According to PBEsol, monoclinic Rb$_2$OsO$_2$F$_4$ (C2/m, monoclinic) (remark: doubtful: two programs disagree under PBEsol) has an average volume per atom of 15.9 Å³ per atom.
According to PET-OMat-S (machine-learned potential), tetragonal RuRhCo (I4mm, tetragonal) has an average volume per atom of 12.9 Å³ per atom.
At the PET-OMAD-S (machine-learned potential) level, tetragonal Ti$_3$Pd$_4$ (I4/mmm, tetragonal) shows an average volume per atom of 15.1 Å³ per atom.
At the r2SCAN level, tetragonal YNi$_2$Al$_2$ (I4/mmm, tetragonal) shows an average volume per atom of 16.1 Å³ per atom.
At the rVV10 level, TaFeTe2 (P3m1) shows an average volume per atom of 24.9 Å³ per atom.
At the PBEsol level, CsZnBr3 (C2/m) shows an average volume per atom of 35.0 Å³ per atom.
According to PET-OMat-S (machine-learned potential), orthorhombic SrAuAg (Pnma, orthorhombic) has an average volume per atom of 25.7 Å³ per atom.
At the PBEsol level, tetragonal Ba$_2$Fe$_2$OSe$_2$F$_2$ (I4/mmm, tetragonal) shows an average volume per atom of 18.3 Å³ per atom. Experimentally, it has a volume of 19.08 Å³/atom (293 K, diffraction).
At the EAM (force field) level, trigonal Ta$_2$Ti$_2$Cu$_3$ (P3m1, trigonal) shows an average volume per atom of 15.2 Å³ per atom.
According to PBEsol, monoclinic La$_5$As$_2$P$_2$Sb (C2/m, monoclinic) has an average volume per atom of 28.7 Å³ per atom.
According to PBEsol, Co4CuSe8 (F-43m) has an average volume per atom of 17.9 Å³ per atom.
At the r2SCAN level, KRb3Al4As4O2 (P1) shows an average volume per atom of 23.8 Å³ per atom.